DFT results

Cu2GeO2 (space group C2/c) | DFT (PBE) | lowest optical-branch frequency at the BZ center (negative for an imaginary mode) 33.83 1/cm
In2S3 (space group R-3c), +0.8% biaxial strain in the (0001) plane | BLYP | lowest optical-branch frequency at the BZ center (negative for an imaginary mode) 49.16 1/cm
orthorhombic AlB7N8 (space group Fmm2) | r2SCAN+D3(BJ) | mean atomic volume 9.3 Å3/atom
tetragonal Ti2CrB2 (titanium chromium boride) (space group P4/mbm) | PET-OMat-S (machine-learned potential) | E_f -0.66 eV atom⁻¹
CdHgZn2S4 (space group P3m1) | DFT (PBE) (remark: doubtful) | static dielectric constant ε_0 12.4
trigonal NbMoN2 (niobium molybdenum nitride) (space group P-3m1) | PW91 | D(E) averaged from about 0.2 eV below to about 0.2 eV above E_F 0.386 states/eV per atom | mean carrier speed at the Fermi energy 6.126 10⁵ m/s
Zr3Si3N8 (space group R-3m), +1% uniaxial strain along [11-20] | DFT (PBEsol) (remark: doubtful) | orientationally averaged effective hole mass (harmonic average) 0.615 mₑ
monoclinic Ge5Se4Te (space group C2/m) | DFT-LDA | mean atomic volume 22.5 Å3/atom
orthorhombic Ru3Pd2Ge2Si3 (space group Cmmm), at 1.5 GPa | MACE-MPA-0 (machine-learned potential) | mean atomic volume 13.6 Å3/atom
GaBAs2 (space group R3m) | CHGNet 0.3.0 (machine-learned potential) (remark: doubtful: it relaxed to a cell whose proportions differ from the given one's by over 8%) | mean atomic volume 18.2 Å3/atom
monoclinic Sc2Ti2O7 (scandium titanium oxide) (space group C2/m), +1.5% uniaxial strain along [100] | DFT (r2SCAN) | calculated band gap 4.18 eV
orthorhombic GeSi7 (space group Pmm2), +1.5% shear strain between [100] and [010] | DFT (PBEsol) | orientationally averaged effective hole mass (harmonic average) 0.206 mₑ | E_strained − E_unstrained 0.664 meV per atom | stress in shear 0.694 GPa
orthorhombic zirconium titanate (space group Cmmm) | DFT (PBEsol) | lowest optical-branch frequency at the BZ center (negative for an imaginary mode) -180.4 1/cm
tetragonal Cs3CoBr5 (cesium cobalt bromide) (space group I4/mcm), spins ferromagnetic | DFT (PBEsol) | mean atomic volume 37.3 Å3/atom; vs measured: Cs3CoBr5 (I4/mcm): volume 37.39 Å³/atom (diffraction)
rhombohedral magnesium germanium nitride (space group R-3m), -1% biaxial strain in the (0001) plane | MACE-MPA-0+D3(BJ) (machine-learned potential) | E_strained − E_unstrained 3.346 meV per atom | mean in-plane stress (negative in compression) -5.731 GPa
GaIn2BN4 (space group P3m1) | SCAN | m_e* 0.13 mₑ